Calculated properties

Formula & Space group & System & observed & Method & Remark & Electron-phonon coupling constant λ & Electrons' mean free path at 300 K [nm] \\
\hline
TiWAl & Cmcm, No. 63 & with the lattice vectors of VWAl & - & DFT (PBEsol) & - & 0.750 & 3.262 \\
Zr2CS MAX phase & P63/mmc & -3% biaxial strain in the (10-10) plane & - & DFT (PBEsol) & - & 0.134 & 24.39 \\
SrAgZn$_{2}$In & Imm2, No. 44 & - & - & r2SCAN meta-GGA & - & 0.567 & 6.701 \\
RhP & Pnma, No. 62 & - & - & DFT (PBEsol) & - & 0.574 & 3.648 \\
CuGeTe & Pmn21 & on the lattice of PdGeTe & - & r2SCAN meta-GGA & - & 0.642 & 4.843 \\
WRu$_{2}$Li & Fm$\bar{3}$m, No. 225 & - & - & r2SCAN meta-GGA & - & 0.478 & 4.998 \\
LiRh$_{2}$Ge & Fm$\bar{3}$m, No. 225 & with the lattice vectors of LiCu$_{2}$Ge & - & DFT (PBEsol) & - & 0.115 & 33.92 \\
NbIn & P21/m & - & - & DFT (PBEsol) & - & 0.238 & 9.543 \\
Ti$_{6}$PtAu & Pm$\bar{3}$, No. 200 & - & - & r2SCAN meta-GGA & - & 0.429 & 2.836 \\
Co$_{2}$HfSi$_{2}$ & I4/mmm, No. 139 & +3% (100) biaxial strain & - & r2SCAN meta-GGA & - & 0.239 & 9.730 \\
Nb3Pd & Pm-3n & - & - & DFT (PBEsol) & doubtful & 2.180 & 0.824 \\
Cu3Au-type TaIr$_{3}$ & - & - & - & DFT (PBEsol) & - & 0.201 & 19.43 \\
TiNbB$_{4}$ & Pmma, No. 51 & (2+2) SL & - & r2SCAN meta-GGA & - & 0.392 & 11.20 \\
ZrCuPdAl & F$\bar{4}$3m, No. 216 & with the lattice vectors of ZrIrPdAl & - & r2SCAN meta-GGA & - & 0.590 & 4.125 \\
ZrRu$_{3}$B & Pm$\bar{3}$m, No. 221 & with the lattice vectors of TaRu$_{3}$B & - & DFT (PBEsol) & - & 0.220 & 15.45 \\
CuSbTe & Pmn2$_{1}$, No. 31 & with the lattice vectors of NiSbTe & - & r2SCAN meta-GGA & - & 0.661 & 6.081 \\
HfVTi$_{2}$N$_{4}$ & Pmm2, No. 25 & - & - & r2SCAN meta-GGA & - & 0.705 & 2.518 \\
Ti2Zr4N3 & Cm & on the lattice of Ti2Nb4N3 & - & r2SCAN meta-GGA & - & 0.607 & 1.882 \\
RuB2-type OsB$_{2}$ & - & -1% (001) biaxial strain & unstrained OsB2 (orthorhombic, Pmmn): electron–phonon coupling constant 0.41 (ceramic, by McMillan's formula, heat capacity and Tc) & DFT (PBEsol) & - & 0.435 & 7.496 \\
Ca2GaGe & Amm2 & - & - & r2SCAN meta-GGA & - & 0.189 & 10.41 \\
PdAg & Fd$\bar{3}$m, No. 227 & - & - & r2SCAN meta-GGA & - & 0.111 & 30.80 \\
MgSc$_{2}$Al & Fm$\bar{3}$m, No. 225 & with the lattice vectors of MgY$_{2}$Al & - & DFT (PBEsol) & - & 0.225 & 6.266 \\
A15 Nb$_{3}$Rh & - & - & - & r2SCAN meta-GGA & - & 0.399 & 5.231 \\
V3Li & Cmmm & - & - & DFT (PBEsol) & - & 1.037 & 2.133 \\
IrCu3 & Pm-3m & - & - & r2SCAN meta-GGA & - & 0.260 & 8.632 \\
Si$_{7}$C & Amm2, No. 38 & -3% (010) biaxial strain & - & DFT (PBEsol) & - & 0.286 & 9.453 \\
Ba$_{2}$AuCu & Amm2, No. 38 & - & - & r2SCAN meta-GGA & - & 0.385 & 5.539 \\
MoV$_{5}$ & Cmmm, No. 65 & - & - & DFT (PBEsol) & - & 0.889 & 2.631 \\
IrPd7 & Fm-3m & - & - & r2SCAN meta-GGA & - & 0.351 & 5.049 \\
ZrMoGe$_{4}$ & Cmmm, No. 65 & with the lattice vectors of WMoGe$_{4}$ & - & r2SCAN meta-GGA & - & 0.371 & 9.470 \\
Be & P6$_{3}$/mmc, No. 194 & shear strain of +5.4% between the [0001] and [11$\bar{2}$0] directions & unstrained Be (P63/mmc): electron–phonon coupling constant 0.23 (by McMillan's formula, from measured Tc with mu* = 0.13) & DFT (PBEsol) & - & 0.181 & 55.22 \\
HfVW$_{2}$ & F$\bar{4}$3m, No. 216 & with the lattice vectors of NbVW$_{2}$ & - & r2SCAN meta-GGA & - & 0.597 & 4.592 \\